Simulation summary

When Li3BaSr2P3 (R32) is calculated with r²SCAN, the highest phonon frequency at q = 0 for the cell used in the calculation is 408.3 1/cm and the enthalpy of mixing ΔH_mix from the P-6m2 end members LiSrP and LiBaP is 8.153 meV per atom.
When defect chalcopyrite cadmium aluminum selenide (at the lattice parameters of MgAl2Se4) is calculated with HSE06, the wavenumber of the lowest-lying optical phonon at the Brillouin zone centre (negative if imaginary) is 67.06 1/cm.
When K2LiP (R3m) is calculated with optB88-vdW (remark: doubtful: it relaxed to a cell whose proportions differ from the given one's by over 8%), the wavenumber of the lowest-lying optical phonon at the Brillouin zone centre (negative if imaginary) is 123.2 1/cm.
We ran r²SCAN on Ba2LuZrO6 (C2/m) and found that its V/N is 15.4 Å³ per atom.
When RbPbSbCl6 (P312) (at 1 GPa) is calculated with r²SCAN, the wavenumber of the lowest-lying optical phonon at the Brillouin zone centre (negative if imaginary) is -42.06 1/cm, the orientationally averaged electronic relative permittivity εr,∞ is 3.282, the direction-averaged n(0) is 1.812 and the birefringence (ne − no) is -0.159.
We ran optB88-vdW on cubic germanium monotelluride and found that its highest phonon frequency at q = 0 for the cell used in the calculation is 73.55 1/cm.
We ran SevenNet-0 (machine-learned potential) on InGa2AlP4 (P-4m2) (ε_biax = +1% in the (001) plane, all other strains zero) and found that its strain energy is 2.185 meV per atom and its ⟨σ∥⟩ (tension positive) is 1.557 GPa.
We ran LDA on PdPt2Bi2 (R-3m) ((0001) biaxial strain, ε = -2%) and found that its V/N is 20.2 Å³ per atom.
When Cu2FeBr4 (I-42m) is calculated with HSE03, the calculated band-gap energy is 2.50 eV.
When GaAl2N3 (I4/mmm) is calculated with r²SCAN, the calculated band-gap energy is 3.25 eV. When GaAl2N3 (alloy, P63mc) is measured, the band gap is 4.87 eV (film, optical transmittance and reflectance).
We ran SevenNet-0 (machine-learned potential) on KSrCO3F (P-6m2) ((0001) biaxial strain, ε = -3%) and found that its V/N is 15.9 Å³ per atom. In the lab, unstrained KSrCO3F (P-6m2) shows a volume of 16.07 Å³/atom (293 K, diffraction).
We ran HSE06 on Cd6Te5Se (Cm) (+2.25% biaxial strain in the (010) plane) and found that its V/N is 35.1 Å³ per atom.
When Na2Li2SnO4 (C2/m) is calculated with PBEsol, the enthalpy of formation is -1.79 eV per atom.
When rutile SnO2 (P42/mnm) is calculated with PBEsol, the calculated band-gap energy is 0.92 eV. Measurements on SnO2 (P42/mnm) find a band gap of 3.5 eV (rutile).
We ran PET-OMat-S (machine-learned potential) on LaCu2Ga3 (P6/mmm) ((10-10) biaxial strain, ε = +0.8%) and found that its strain energy is 1.074 meV per atom and its ⟨σ∥⟩ (tension positive) is 1.241 GPa.
We ran r²SCAN on Fe5Pt (Cmmm) and found that its density of states N(E) averaged over approximately EF ± 0.2 eV is 0.401 states/eV per atom, its spin polarization around the Fermi energy is -35.44 % and its largest local magnetic moment (spin contribution) is 2.986 μB.